Crystal, Symmetry, System, Theory, Result, experiment
B₃Ba₅FO₉, "Pnma, orthorhombic", structure from r2SCAN relaxation, TASK, computed band gap 6.53 eV, "optical gap = 5.3 eV (orthorhombic, Sr5(BO3)3F type, single crystal, 300 K, optical absorption)"
Bi3(TeO6)(BO3), P63, -, SCAN, volume 13.9 Å³ per atom, "volume = 13.97 Å³/atom (293 K, diffraction)"